Simulation summary

HSE06 hybrid DFT predicts that Ni6Al5Ge [Cmmm] has a ΔH_f of -0.6 eV/atom.
AK13 gives PbSnMgTe3 [C2/c] (C2 order with 71% unlike pairs) (remark: doubtful) a m_e* of 0.28 mₑ.
HSE06 hybrid DFT predicts that Hg2CdTe3 [No. 139] has a theoretical E_gap of 0.0 eV.
PET-MAD-S 1.6 (machine-learned potential) gives SrMgZnSb2 [No. 36] a V/N of 27 Å³/atom.
HSE06+D3(BJ) gives C16H11ClO [No. 1] (+2.25% axial strain along [010] at fixed cross-section) (remark: doubtful) a m_e* of 6.00 mₑ.
rVV10 gives C3H5N3O8 [Cmc21] (remark: doubtful) a m_e* of 6.58 mₑ.
In the lab, unstrained W (β, Pm-3n) shows a band gap of 0 eV (a metal, no gap). DFT (PBEsol) predicts that A15 W (uniaxial strain ∥ [110]: -1.5%) has a theoretical E_gap of 0.0 eV.
DFT-LDA gives NaPb2F5 [I4/mmm] (remark: doubtful: it includes the strain energy of another functional's geometry) a ΔH_f of -2.5 eV/atom.
HSE06 hybrid DFT predicts that Hf5Sb4 [P63/mcm] has a DOS within ~0.4 eV of E_F of 0.467 states/eV per atom, a Hill shear modulus of 51.02 GPa, a Young's modulus (Voigt–Reuss–Hill average) of 134.0 GPa, a C11 of 185.6 GPa, a C12 of 105.4 GPa and a C13 of 67.87 GPa.
As measured, unstrained CoPt (P4/mmm) has a net moment of 1.2 μB/atom. HSE06 hybrid DFT gives fct CoPt (uniaxial strain ∥ [001]: +0.5%) a net spin moment of 1.3 Bohr magnetons per atom.
r²SCAN-L predicts that C4H7I2NS2 [Cc] (+1.6% uniaxial strain along [010]) has a theoretical smallest valence-to-conduction band gap at the same k-point of 2.326 eV.
As measured, ZnSe (F-43m) has an electron mass of 0.13 m_e. r2SCAN meta-GGA gives ZnSe [No. 186] a m_e* of 0.13 mₑ.
PET-OMAD-S (machine-learned potential) gives Ti4Se3Te5 [No. 8] (remark: doubtful: it includes the strain energy of another functional's geometry) a ΔH_f of -0.8 eV/atom.
HISS gives Ti4InC2O [No. 187] a C33 of 384.7 GPa, a C44 of 115.4 GPa, a polycrystalline Poisson's ratio ν (Hill average) of 0.206, an isotropic aggregate V_P of 7.970 km/s, a transverse acoustic velocity v_T in polycrystalline form of 4.852 km/s and a Θ_D (elastic) of 694.7 K.
r2SCAN meta-GGA gives C6H28N6S6Ge2 [No. 2] a K_0 of 17 GPa.
r2SCAN meta-GGA gives ZrTi3Co2Ni2Ge4 [No. 6] a V/N of 14 Å³/atom.
PET-OMat-S (machine-learned potential) gives CoAg4Ni3 [Pm] a K_0 of 119 GPa.
r²SCAN+D3(BJ) gives TaTiVHfS8 [No. 10] a DOS within ~0.4 eV of E_F of 0.254 states/eV per atom, a spin polarization around the Fermi energy of 59.97 % and a largest on-site spin moment of 1.665 μB.
r2SCAN meta-GGA predicts that Hf2CoAl3 [No. 194] has a K_0 of 137 GPa.
PET-MAD-S 1.6 (machine-learned potential) predicts that Sr2Pd4As3Bi [No. 115] has a lowest zone-center optical phonon frequency (negative if imaginary) of 40.18 cm⁻¹.
HSE06 hybrid DFT gives Cd2InVAs4 [I-4] (+1.5% biaxial strain in the (001) plane) a V/N of 27 Å³/atom.
DFT-LDA gives EuGe2-type BaSi2 (uniaxial strain ∥ [1-100]: -3%) a DOS within ~0.2 eV of E_F of 0.348 states/eV per atom, an average electron speed at the Fermi level of 6.062 10⁵ m/s, a strain-induced change in total energy of 6.379 meV/atom and a uniaxial stress (+ tensile, − compressive) of -2.834 GPa.
HSE06 hybrid DFT gives Sr2SiGeH12 [No. 166] ((0001)-plane biaxial strain: -1.2%) a cell parameter a of 6.601 Å, a lattice parameter c of 12.54 Å, a mass density of 3.033 g/cc, a mean nearest-neighbor separation of 1.735 Å, a min. Si–1NN distance of 1.590 Å and a longest Si bond length in the first coordination shell of 1.590 Å.
r2SCAN meta-GGA gives LiTiCoSn [No. 216] (lattice parameters set to LiTiRhSn values) a largest on-site spin moment of 0.745 μB, a polycrystalline Poisson's ratio ν (Hill average) of 0.134, an isotropic aggregate V_P of 4.425 km/s, a transverse acoustic velocity v_T in polycrystalline form of 2.877 km/s and a Θ_D (elastic) of 377.3 K.